First-principles data

Task: estimate the HSE06 hybrid DFT result for GdCo<sub>3</sub>O<sub>6</sub> [C2/m, monoclinic].
Answer: computed smallest direct gap 4.20 eV

Task: estimate the r2SCAN+rVV10 result for Sr<sub>3</sub>ScSb<sub>3</sub> [P2<sub>1</sub>/c, monoclinic].
Answer: 3d orbital population per Sc atom (occupied states) 1.8, barycentre of the filled part of the Sc 3d band referenced to the valence band edge E<sub>v</sub> -1.12 eV, 5s orbital population per Sb atom (occupied states) 1.7, barycentre of the filled part of the Sb 5s band referenced to the valence band edge E<sub>v</sub> -7.99 eV, 5p orbital population per Sb atom (occupied states) 4.7 and barycentre of the filled part of the Sb 5p band referenced to the valence band edge E<sub>v</sub> -1.08 eV

Q: What does r2SCAN meta-GGA give for Sr<sub>2</sub>YPd<sub>4</sub>Ge<sub>3</sub> [P-4m2, tetragonal]?
A: The cell volume per atom is 21.1 Å³ per atom.

Task: estimate the r2SCAN meta-GGA result for MgZn<sub>2</sub>O<sub>3</sub> [Immm, orthorhombic].
Answer: formation enthalpy -2.02 eV atom⁻¹

In experiments on Na2ZrMo3O12 (C2/c), the volume is 12.60 Å³/atom (diffraction).
Q: What does r2SCAN meta-GGA give for Na<sub>2</sub>ZrMo<sub>3</sub>O<sub>12</sub> [C2/c, monoclinic]?
A: The cell volume per atom is 12.5 Å³ per atom.

Task: estimate the r2SCAN meta-GGA result for NaCl-type TbP.
Answer: Drude plasma frequency 2.02 eV, √⟨v_F²⟩ 6.65 ×10⁵ m/s and product of resistivity and mean free path 82.1 ×10⁻¹⁶ Ω m²

Task: estimate the r2SCAN meta-GGA result for ZnInRhO<sub>4</sub> [Imma, orthorhombic].
Answer: electron m* (∥ b) 0.49 m_e, conduction-band effective mass along c 0.51 m_e and effective mass of electrons along the crystallographic a axis 0.62 m_e

Task: estimate the r2SCAN meta-GGA result for Ho2Cu2In [P4/mbm].
Answer: bulk modulus K 81 GPa

Q: What does r2SCAN meta-GGA give for CoRh4CuGa2 [P4/mmm]?
A: The Im ε<sub>inter</sub> at ħω = 0.5 eV is 40, the Im ε<sub>inter</sub> at ħω = 0.75 eV is 30, the Im ε<sub>inter</sub> at ħω = 1 eV is 28, the Im ε<sub>inter</sub> at ħω = 1.25 eV is 29, the Im ε<sub>inter</sub> at ħω = 1.5 eV is 31 and the Im ε<sub>inter</sub> at ħω = 2 eV is 25.

Q: What does r2SCAN+U give for quadruple perovskite Cu<sub>3</sub>CdFe<sub>4</sub>O<sub>12</sub>?
A: The m(Cu) is 0.08 μB.

Q: What does r2SCAN meta-GGA give for ZrPdCu<sub>2</sub> [Cmcm, orthorhombic]?
A: The cell volume per atom is 14.8 Å³ per atom.

Task: estimate the r2SCAN meta-GGA result for CrRuAs [Pnma, orthorhombic].
Answer: average QTAIM atomic volume of Cr 11.5 Å^3, average QTAIM atomic volume of Ru 16.6 Å^3 and average QTAIM atomic volume of As 16.4 Å^3

Q: What does r2SCAN shifted to the HSE06 gap give for HoAgS<sub>2</sub> [P4<sub>1</sub>2<sub>1</sub>2, tetragonal]?
A: The long-wavelength refractive index is 2.52, the ε<sub>∞</sub> is 6.33, the 589 nm refractive index is 2.68, the static electronic birefringence is 0.053, the 589 nm birefringence is 0.067 and the direct absorption onset at α = 1 μm⁻¹ is 2.93 eV.

Q: What does r2SCAN+rVV10 give for Na2MgSe2 [Ibam]?
A: The elastic stiffness C11 is 51.8 GPa, the elastic stiffness C12 is 27.3 GPa, the elastic stiffness C13 is 12.5 GPa, the elastic stiffness C22 is 51.7 GPa, the elastic stiffness C23 is 18.8 GPa and the elastic stiffness C33 is 41.7 GPa.

Task: estimate the HSE06 hybrid DFT result for FeNi2Zn [I4/mmm].
Answer: computed energy band gap 0.00 eV

Q: What does r2SCAN meta-GGA give for KNa<sub>2</sub>P<sub>3</sub>O<sub>6</sub>N<sub>3</sub>H<sub>3</sub>·2H<sub>2</sub>O [P-1, triclinic]?
A: The energy above the hull (EAH) is 62 meV/atom, the cohesion energy is 4.29 eV atom⁻¹ and the mass density is 2.33 g/cm^3.